Formula	Symmetry	System	measured	Method	Remark	Result
WIr₃	-	(100)-oriented film, ~9 Å slab cut parallel to {0001} of the hexagonal parent structure, with Co occupying the outermost Ir sites	-	HISS	-	calculated Eg 0.00 eV
Hf₅NbN₆	P-6m2	neutral H interstitial defect, 48 atoms/cell	-	HSEsol	-	density of states N(E) averaged over approximately EF ± 0.4 eV 0.183 states/eV per atom
CaNb₂O₆	C2/m	(010) facet, thickness t = 5.7 Å	-	HSE06	-	electron affinity χ 2.54 eV
Pt₅PdGe₂Si	Amm2	(010) facet, thickness t = 17.1 Å	-	HSE06	-	E_vac − EF 4.95 eV
Mn₄ZnGaC₂	P-6m2	(11-20) facet, thickness t = 4.3 Å	-	HSE06	-	magnetization M 1.57 Bohr magnetons per atom
KScTe₄	P4/nbm	-	-	r2SCAN	-	c44 12.31 GPa; Poisson's ratio (Hill) 0.253; speed of sound (longitudinal, polycrystalline) 3.312 km/s; S-wave velocity of the polycrystalline material 1.905 km/s; θD from the mean sound velocity 197.4 K
wolframite NiWO₄	-	(010) facet, thickness t = 16.9 Å	-	HLE16	not the ground state	magnetization M 0.33 Bohr magnetons per atom
Bi₃Sb₂Te₂	C2/m	(100) facet, thickness t = 14.4 Å	-	BEEF-vdW	doubtful: it includes the strain energy of another functional's geometry	E_surf 0.20 J/m2
CsCdZn3As3	Pmm2	neutral Zn interstitial, 32-atom cell	-	LDA	doubtful	net spin magnetization integrated over the cell 0.000 μB
Pd₉Sn₂Bi	P4/mmm	-	-	AM05	-	density of states N(E) averaged over approximately EF ± 0.4 eV 0.359 states/eV per atom
HgAlBSnO₆	R3	-	-	r2SCAN	-	average volume per atom 11.9 Å³/atom
CaCuAl	Pnma	(100) facet, thickness t = 14.0 Å	-	GAM	doubtful: it includes the strain energy of another functional's geometry	E_surf 1.09 J/m2
PtAg₅	P-6m2	Au atom occupying an Ag lattice site (site 2 of 3), 1 of 20 replaced	-	optB88-vdW	doubtful: it includes the strain energy of another functional's geometry	substitutional energy -0.18 eV
Cs2PdSb2	Cmcm	(010) surface, 7.5 Å film	-	LAK	doubtful: it includes the strain energy of another functional's geometry	E_surf 0.19 J/m2
TiTa₂	I4/mmm	(110) facet, thickness t = 13.9 Å	-	PBEsol	-	density of states N(E) averaged over approximately EF ± 0.2 eV 1.577 states/eV per atom
CrRh₃	Pm-3m	(111) facet, thickness t = 8.6 Å	-	r2SCAN	-	density of states N(E) averaged over approximately EF ± 0.2 eV 1.085 states/eV per atom; spin polarisation in the vicinity of the Fermi level 36.71 %; max. atomic spin moment ms 3.475 μB
HfZr₂Fe₆Al₃	Immm	-	-	PBEsol+DMFT	-	largest long-lived d-shell local moment in the paramagnetic state 0.484 μB; largest instantaneous d-shell magnetic moment 1.736 μB; QP mass enhancement 1.569
Mg₅In₄Al	P4/mmm	(110) facet, thickness t = 4.5 Å	-	LDA	doubtful	density of states N(E) averaged over approximately EF ± 0.2 eV 0.549 states/eV per atom
TiVO4	I-4m2	-	-	PBEsol	-	density of states N(E) averaged over approximately EF ± 0.4 eV 0.464 states/eV per atom; spin polarisation in the vicinity of the Fermi level 83.07 %; max. atomic spin moment ms 0.908 μB; mixing enthalpy with respect to I41/amd TiO₂ and I41/amd VO₂ 23.39 meV per atom
La₂MnRh₃Sb₄	C222	Co atom occupying a Rh lattice site (5-fold site), 1 of 9 replaced	-	SevenNet-l3i5 (machine-learned potential)	-	substitutional energy 0.60 eV
V₂Mo₁₃	P-1	(110) facet, thickness t = 8.3 Å	-	r2SCAN	-	E_vac − EF 3.72 eV
MoSSe	P3m1	-	MoSSe (Janus 1H monolayer, P3m1): optical gap 1.75 eV (monolayer, 77 K, photoluminescence)	GFN1-xTB (tight binding)	doubtful: it relaxed to a cell whose proportions differ from the given one's by over 8%	calculated largest gap near EF 0.774 eV; calculated energy separation between the highest filled and lowest empty states 0.774 eV
Zr₂Si	I4/mcm	-	-	r2SCAN	-	density of states N(E) averaged over approximately EF ± 0.4 eV 0.517 states/eV per atom
B8 MgTe	-	-	-	MACE-MPA-0 (machine-learned potential)	-	G_VRH 22.31 GPa; E_VRH 58.01 GPa; c11 78.25 GPa; c12 34.84 GPa; c13 27.76 GPa; c33 100.0 GPa
LaPdSb₂	-	(100)-oriented film, thickness ≈ 9 Å	-	optPBE-vdW	-	density of states N(E) averaged over approximately EF ± 0.2 eV 0.714 states/eV per atom
Mg₃ZnAl₃Ge₂	P31m	neutral antisite Zn on the Al sublattice, supercell size: 27 atoms, reference: pure elements	-	PET-OMat-S (machine-learned potential)	-	E_form -0.13 eV
thortveitite (Sc₂Si₂O₇)	C2/m	Pd atom occupying a Sc lattice site, with 25% palladium	-	r2SCAN	-	net spin magnetization integrated over the cell 1 μB; max. atomic spin moment ms 0.655 μB
Zr₃AlS	Cmcm	neutral S self-interstitial, 30 atoms/cell	-	PBEsol	-	density of states N(E) averaged over approximately EF ± 0.4 eV 0.624 states/eV per atom
Ti₃Ru	Immm	(010) facet, thickness t = 8.9 Å	-	HSEsol	doubtful: it includes the strain energy of another functional's geometry	E_surf 2.41 J/m2
orthorhombic SiSe₂	-	Sb atom occupying a Si lattice site, 1 of 16 replaced	-	rVV10	-	net spin magnetization integrated over the cell 1 μB; max. atomic spin moment ms 0.177 μB
Ta₂AgF₁₂	P-1	-	volume 14.84 Å³/atom (diffraction)	LDA	-	average volume per atom 12.9 Å³/atom
CaSc₄Ni₅	P4/mmm	(110) facet, thickness t = 9.0 Å	-	r2SCAN	-	E_surf 1.27 J/m2